DFT results

Zn$_{3}$GaAlO$_{6}$ (No. 160), silicon-on-gallium substitution, 1 out of 4 | PBEsol | cell parameter a: 3.144 Å | c-axis length: 41.56 Å | mean dopant-site bond length (CN = 5): 1.737 Å | per-atom volume change ΔV/V$_{0}$: -0.822 %
TaGeSi (P3212), (0001) surface, 11.1 Å film | r2SCAN | electronic density of states near the Fermi level (within about 0.2 eV): 0.636 states/eV per atom
BiAsSeTe$_{2}$, freestanding sheet | HSEsol | theoretical electronic band gap: 1.07 eV
Heusler TiFe$_{2}$Sn (110), 8.4 Å thick film | PBE (remark: doubtful: it includes the strain energy of another functional's geometry) | surface energy per unit area: 1.91 J/m²
MgCd$_{3}$S$_{4}$ (010) (No. 11), 5.7 Å thick film | PBEsol+D3 (remark: doubtful: it includes the strain energy of another functional's geometry) | surface energy per unit area: 1.22 J/m²
Cu$_{2}$NiSn (001) (No. 63), 4.3 Å thick film | AM05 | surface energy per unit area: 1.48 J/m²
Mo$_{2}$SBr$_{2}$ (No. 63) | r2SCAN+rVV10 | cell parameter a: 17.41 Å | unit cell dimension b: 6.620 Å | c-axis length: 11.97 Å [observed: a = 17.27, b = 6.58, c = 11.9 Å (single crystal, 297 K, single-crystal X-ray diffraction, on the paper's own axes)]
rutile GeO$_{2}$ (101) (No. 136), 9.7 Å thick film | PBEsol+D3(BJ) | theoretical electronic band gap: 1.61 eV [observed: bulk GeO2 (rutile, P42/mnm): band gap 4.68 eV (10 K, optical absorption)]
Li$_{2}$ClF (No. 123) | r2SCAN+D3(BJ)-ATM | max. Γ phonon freq. (computed cell): 528.6 cm^-1
FeOCl (No. 59) | LDA+U (remark: not the ground state) | magnetic moment: 1.67 μ_B/atom
BaZnF4 (Cmc21), (110) surface, 12.1 Å film | RPBE | theoretical electronic band gap: 5.30 eV
scheelite-type PbMoO$_{4}$ (001), 15.4 Å thick film | r2SCAN+rVV10 | surface energy per unit area: 0.49 J/m²
MgZnTe2 (P-4m2) | PBEsol | theoretical electronic band gap: 1.39 eV
In$_{2}$Hf$_{2}$O$_{7}$ (010) (No. 12), 9.0 Å thick film | HSE06@PBE | theoretical electronic band gap: 4.40 eV
cubic Y$_{2}$O$_{3}$, neutral oxygen vacancy, supercell of 40 atoms | HSE06@PBE | theoretical width of the largest electronic gap close to E$_{F}$: 3.837 eV | theoretical gap between the highest occupied and lowest unoccupied levels: 1.745 eV [observed: undoped Y2O3 (cubic, Ia-3): band gap 5.6 eV]
GeSi$_{3}$ (No. 160), neutral silicon vacancy (next to 3 Ge and 1 Si), 28-atom supercell, Si-rich conditions | PBE | formation energy E$_{f}$: 2.83 eV
Al$_{2}$PAs (No. 115), selenium-on-arsenic substitution, 1 out of 8 | PBE | theoretical width of the largest electronic gap close to E$_{F}$: 1.133 eV | theoretical gap between the highest occupied and lowest unoccupied levels: 0.000 eV
SnGe5N8 (F-43m), neutral Ge-on-N antisite (next to 3 Ge and 1 Sn), 28-atom cell, from the pure elements | PBE | formation energy E$_{f}$: 6.42 eV
Ga3As2Sb (Imm2) | optB88-vdW | theoretical electronic band gap: 0.00 eV
phenacite-type Ge$_{3}$N$_{4}$ (0001), 6.2 Å thick film | PBE (remark: doubtful: it includes the strain energy of another functional's geometry) | surface energy per unit area: 1.89 J/m²
Tl$_{3}$VSe$_{4}$ (No. 217), phosphorus-on-selenium substitution, 6.25% P doping | PBEsol | net magnetic moment of the simulation cell (spin only): 1 μB | largest atomic spin magnetic moment: 0.152 μB
MnP-type PtGe (Pnma), (100) surface, 11.4 Å film | LDA | E$_{vac}$ − E$_{F}$: 5.06 eV
α-quartz SiO$_{2}$ (0001), 9.1 Å thick film | HSE06 | VBM depth below vacuum: 9.55 eV [observed: SiO2 (amorphous): ionisation energy 9.4 eV]
orthorhombic NiGe (No. 62) | PBE | V/N: 14.0 Å³/atom [observed: volume 13.40 Å³/atom (diffraction)]
TiO$_{2}$ (010) (No. 62), 5.7 Å thick film | Buckingham (force field) | surface energy per unit area: 0.71 J/m² [observed: TiO2 (rutile, P42/mnm): mean surface energy 2.2 J/m² (anhydrous surface)]
Ga$_{2}$TeSe (No. 160) | LDA (remark: doubtful: it includes the strain energy of another functional's geometry) | E$_{f}$: -0.38 eV atom⁻¹
Ti$_{2}$GeSi$_{3}$ (No. 20), aluminum-on-germanium substitution, 1 out of 4 | PBE | electronic density of states near the Fermi level (within about 0.4 eV): 0.395 states/eV per atom
ZnAl$_{6}$ (No. 166), gallium-on-aluminum substitution (site 1 of 3), 1 out of 24 | LDA | electronic density of states near the Fermi level (within about 0.4 eV): 0.358 states/eV per atom
GaAl$_{6}$ (No. 12), neutral antisite gallium on the aluminum sublattice (next to 10 Al and 2 Ga), supercell of 35 atoms | PBE | electronic density of states near the Fermi level (within about 0.4 eV): 0.388 states/eV per atom
AlBNP (No. 156), germanium-on-aluminum substitution, 1 out of 9 | PBE+D3(BJ) | energy of substitution: 1.77 eV
SnSi3Ge4 (Amm2), under -2.4% of biaxial strain in the (010) plane ({110} on the underlying cubic axes) | PBE | cell parameter a: 3.969 Å | unit cell dimension b: 8.234 Å | c-axis length: 11.26 Å
LiInO2 (I41/amd), neutral Li vacancy, under +1.2% of biaxial strain in the (001) plane, 32-atom cell, from the pure elements | PBEsol | formation energy E$_{f}$: 4.59 eV